Simulation summary

## Sn3Ge8Pb [P3m1]
sX-LDA results
calculated band gap: 0.00 eV

## TaNbAsP [Pmm2]
PBEsol results
formation energy: -0.87 eV per atom

## SmYO2Br2 [Imma]
PBEsol results
density: 5.843 g/cm³
mean distance to the nearest neighbour: 2.533 Å
lattice constant a: 5.425 Å
lattice constant b: 5.456 Å
lattice constant c: 16.55 Å
mean distance from Sm to its 4 nearest neighbours: 2.273 Å

## Al2O3 [R3m], -1.5% biaxial strain in the (0001) plane
N12-SX results
calculated band gap: 6.91 eV
measured: unstrained Al2O3 (R-3c): band gap 9.6 eV (XPS valence edge plus core-level electron energy loss onset)